Computed values

| crystal | space group | case | method | remark | calculated band gap [eV] | measured |
|---|---|---|---|---|---|---|
| (1 0 0)-oriented Li2LuCl5 surface | I4/m | t_film = 12.1 Å | RPBE | - | 3.3 | - |
| (11-20)-oriented BaPbS2 surface | R-3m | t_film = 8.7 Å | HSE06@PBE | - | 2.7 | - |
| (0 1 0)-oriented CdBiO2Br surface | P2_1/m | t_film = 6.3 Å | HSE06 | - | 4.1 | CdBiO2Br (alloy, I4/mmm): band gap 2.76 eV (nanostructure, diffuse reflectance) |
| (1 0 0)-oriented LiZnPS4 surface | I-4 | t_film = 5.7 Å | HSE06@PBE | - | 3.9 | bulk LiZnPS4 (I-4): optical gap 3.38 eV (at an unstated temperature) |
| VMoS4 | P-1 | - | HSE03 | - | 0.0 | - |
| NaPtInPb | F-43m | - | PBEsol | - | 0.0 | - |
| (1 0 0)-oriented C54-TiSi2 surface | - | t_film = 7.1 Å | PBE | - | 0.0 | bulk TiSi2 (Fddd): band gap 0 eV (a metal, no gap) |
| AlN | P-6m2 | - | HSE06@PBE | - | 3.0 | AlN (P63mc): band gap 6.28 eV |
| Ga5As4Sb | R3m | (11-20) surface, 6.2 Å film | PBE | - | 0.3 | - |
| BaSrTiPbO6 | Pmm2 | - | r2SCAN | - | 1.7 | - |
| Si5Ge3 | P-43m | - | HSEsol | - | 1.0 | - |
| (0 0 1)-oriented Ge2Si surface | Cmcm | 13.1-Å-thick slab passivated with hydrogen | PBE | - | 0.4 | - |
| wurtzite InSb | - | - | r2SCAN | doubtful: the gap is so narrow that the bands may be crossed or inverted | 0.1 | InSb (zincblende, F-43m): band gap 0.17 eV (300 K) |
| Li3Ga2AlS3O3 | P1 | - | MS2 | - | 2.9 | - |
| (11-20)-oriented 2H-Si surface | - | 5.7-Å-thick slab passivated with hydrogen | HSE06 | - | 3.0 | bulk Si (4-layer polytype, P63/mmc): band gap 1.2 eV (optical transmission) |
| (1 1 0)-oriented AgPS3 surface | C2/m | t_film = 22.6 Å | PBE0@PBE | - | 3.3 | - |
| CsPbBr3 | I4/mcm | - | LDA | - | 1.7 | - |
| W2MoS3Se3 | Cm | sheet, 2 layers | LDA | - | 1.1 | - |
| HfCo | - | (110)-oriented film, approximately 9 Å thick, with Ga on the outermost Hf sites | PBEsol | - | 0.0 | - |
| Hf3TiS8 | P-3m1 | 2D sheet, 1L nanosheet | HSE06 | - | 1.5 | - |
| PtSn4 | Ccce | (001) surface, 6.4 Å film | rev-vdW-DF2 | - | 0.0 | bulk PtSn4 (orthorhombic PtSn4 type, Ccce): band gap 0 eV (metallic, no gap) |
| (0 0 1)-oriented MoFe2B4 surface | Immm | t_film = 12.5 Å | optB86b-vdW | - | 0.0 | - |
| (1 1 1)-oriented Cr surface | Im-3m | t_film = 6.5 Å | LDA (VWN) | - | 0.0 | bulk Cr (Im-3m): band gap 0 eV (a metal, no gap) |
| BN | P-6m2 | - | HSE06 | - | 5.7 | optical gap 6.04 eV (deep-UV cryogenic micro-photoluminescence of the exciton) |